Simulation summary

La₂AlTe [Cmcm, no. 63], neutral aluminum vacancy
functional: r2SCAN meta-GGA
vacancy-induced change in total magnetic moment: 0.19 Bohr magnetons

Ge₃TeSe₂ [P3m1, no. 156], (101̄1) facet
functional: r2SCAN+rVV10
surface energy γ: 0.46 J m⁻²

AgInGeS₄ [I4̄, no. 82]
functional: r2SCAN+rVV10
elongation of the equilibrium crystal habit: 1.08
flatness of the crystal's equilibrium form: 1
surface area fraction of the dominant form on the equilibrium crystal shape: 47 %
average surface energy of the equilibrium crystal shape: 0.64 J m⁻²
E_form (5 nm NP): -0.385 eV atom⁻¹
Wulff crystal sphericity: 0.94

Nd₃Te₂ [Pnma, no. 62], (013) facet
functional: r2SCAN meta-GGA
surface energy γ: 0.69 J m⁻²

Ca₃Zn₂Sn₃ [Cmcm, no. 63]
functional: r2SCAN meta-GGA
average volume per atom: 25.5 Å³/atom

La₃Mo₂N₆ [I4/mmm, no. 139], neutral nitrogen vacancy, N-rich
functional: r2SCAN meta-GGA
energy of formation: 1.72 eV

PtCd7Sb16 [I222], (101) surface
functional: r2SCAN+rVV10
remark: perhaps lowered by a distortion
surface energy γ: 0.42 J m⁻²

Li₂VO₃ [Cmcm, no. 63]
functional: r2SCAN+U
formation energy from the elements: -2.46 eV atom⁻¹

V₆MnGa [R3̄m, no. 166], (101̄7) facet
functional: r2SCAN meta-GGA
electron work function: 3.80 eV

Li₄Sr₃La₅O₁₂ [Pm, no. 6]
functional: r2SCAN+rVV10
formation energy from the elements: -3.05 eV atom⁻¹

Li4Ca2MgSi2N6 [C2/m]
functional: HSE06 hybrid DFT
calculated VBM–CBM gap: 4.60 eV

CsSbS₂ [P2₁/c, no. 14]
functional: r2SCAN+rVV10
theoretical density: 4.12 g/cm^3
energy above the convex hull of competing phases: -25 meV/atom
cohesive energy per atom: 3.31 eV atom⁻¹

ZrRhSi₂ [Pnma, no. 62]
functional: r2SCAN meta-GGA
formation energy from the elements: -0.86 eV atom⁻¹

Zr₃Bi₂Te [P6₃/mmc, no. 194]
functional: r2SCAN+rVV10
shear modulus of elasticity: 28 GPa
elastic modulus (E): 73 GPa

Ba₈La₁₅LuO₃₂ [R3̄m, no. 166], (022̄1) facet
functional: r2SCAN meta-GGA
remark: perhaps lowered by a distortion
surface energy γ: 0.88 J m⁻²

Sr3CuZn3 [C2/m]
functional: r2SCAN meta-GGA
calculated VBM–CBM gap: 0.00 eV

Ca4Zr3IrV8O32 [C2]
functional: r2SCAN meta-GGA
remark: the magnetic order is undecided
total magnetic moment per atom: 0.02 μB/atom

BaEuF₅ [C2/c, no. 15]
functional: r2SCAN meta-GGA
shear modulus of elasticity: 29 GPa
elastic modulus (E): 76 GPa

double perovskite Sr₂ScSbO₆ [P2₁/c, no. 14], (001) facet
functional: r2SCAN meta-GGA
remark: from the mean of two faces 1.7 eV apart
electron affinity χ from a semilocal functional: 0.64 eV
ionization potential (semilocal DFT): 5.25 eV

InGa2AlO6 [C2/c]
functional: r2SCAN meta-GGA
shear modulus of elasticity: 79 GPa
elastic modulus (E): 207 GPa

Li₂CaGeO₄ [I4̄2m, no. 121], (100) facet
functional: r2SCAN+rVV10
surface energy γ: 1.31 J m⁻²

Ag₃CuIr₄(SO₄)₈ [C2/m, no. 12], gap: HSE06, wavelength: 589, thickness: 500
functional: r2SCAN with spin-orbit coupling, by independent particles and with the shift to HSE06's gap, at 589 nm
SOC-included sub-direct-gap refractive index at 589 nm: 1.94
birefringence at 589 nm (if below the direct band gap, with SOC): 0.154

Tl2CuNbS4 [Fddd]
functional: r2SCAN meta-GGA
formation energy from the elements: -0.78 eV atom⁻¹

CaMg₈Pd₄ [I4/mmm, no. 139]
functional: r2SCAN meta-GGA
formation energy from the elements: -0.48 eV atom⁻¹

TiAl₂ [P6₃/mmc, no. 194]
functional: r2SCAN meta-GGA
average volume per atom: 15.8 Å³/atom
experiment: TiAl2 (Cmmm): volume = 16.09 Å³/atom (diffraction)

FeCo₆Zn₃ [P2₁/m, no. 11], (102̄) facet
functional: RPBE
remark: on (10−2), C nearest to Co, O to Fe
RPBE activation energy for CO₂ dissociation from the gas phase: 0.508 eV

MoMn₃Ni₁₂ [P4/mmm, no. 123]
functional: r2SCAN meta-GGA
average volume per atom: 11.3 Å³/atom

CsBa₂As₅ [Cmc2₁, no. 36]
functional: r2SCAN+rVV10
total magnetic moment per atom: 0.00 μB/atom

LiBaSb [P6₃/mmc, no. 194]
functional: r2SCAN+rVV10
theoretical density: 4.66 g/cm^3
energy above the convex hull of competing phases: -69 meV/atom
cohesive energy per atom: 3.36 eV atom⁻¹

BiScSe [P4/nmm, no. 129]
functional: r2SCAN+rVV10
theoretical density: 7.31 g/cm^3
energy above the convex hull of competing phases: 111 meV/atom
cohesive energy per atom: 4.34 eV atom⁻¹
density of states at the Fermi level: 0.46 per eV per atom

wurtzstannite Cu₂CdGeS₄
functional: HSE06 hybrid DFT
calculated VBM–CBM gap: 1.71 eV
experiment: band gap = 2.05 eV (orthorhombic)

Ba3Ni2O6 [I4/mmm], (001) surface
functional: RPBE
RPBE ΔE_ads(*O): 2.484 eV
OOH adsorption energy (RPBE): 3.59 eV
RPBE adsorption energy difference ΔE_O − ΔE_OOH: -1.11 eV